| Compound | Space group | System | Theory | Remark | Result | measured |
|---|---|---|---|---|---|---|
| tetragonal CaIr₂SiGe | I4mm | - | vdW-DF-cx | - | formation energy -0.81 eV/atom | - |
| NiSnF6 | R-3 | -3% uniaxial strain along [0001] | DFT (r2SCAN) | - | theoretical band gap 3.08 eV | - |
| 2H-WTe₂ | P6₃/mmc | ε_biax = +1.6% in the (0001) plane | r2SCAN+rVV10 | - | lowest optical phonon at the zone centre (negative if imaginary) 21.39 cm⁻¹ | - |
| tetragonal FeNiAl₂ | P4/mmm | - | hybrid DFT (HSE06) | - | lowest optical phonon at the zone centre (negative if imaginary) 198.7 cm⁻¹ | - |
| cubic BN | F4̄3m | - | DFT-PBEsol | - | volume 5.9 Å³/atom | volume = 5.91 Å³/atom (diffraction) |
| trigonal CdMg₃SeTe₃ | P3m1 | - | hybrid DFT (HSE06) | without LO-TO splitting | highest zone-center phonon 301 cm-1 | - |
| monoclinic Mn₄SSe₃ | Cm | lattice fixed to that of Zn₄SSe₃ | PBEsol+DMFT | - | largest lasting moment of a d shell in the paramagnet 4.730 μB; largest instantaneous moment of a d shell 4.758 μB | - |
| trigonal Mo₂SSe₃ | P3̄m1 | - | r2SCAN+rVV10 | - | volume 20.0 Å³/atom | - |
| AlB | R3m | - | r2SCAN+SOC | - | volume 11.1 Å³/atom | - |
| tetragonal V₂Co | I4/mcm | - | DFT-PBEsol | - | elastic constant C33 402.1 GPa; elastic constant C44 74.55 GPa; Poisson's ratio (Hill average) 0.356; longitudinal speed of sound in a polycrystal 6.627 km/s; transverse speed of sound in a polycrystal 3.130 km/s; elastic Debye temperature 455.4 K | - |
| triclinic MgGaAlS₃Te | P1 | - | DFT-PBEsol | doubtful | hole mass (harmonic mean over directions) 1.381 m_e | - |
| orthorhombic Nb₆Mo₅W | Imm2 | - | PET-MAD-S 1.6 (machine-learned potential) | - | volume 16.8 Å³/atom | - |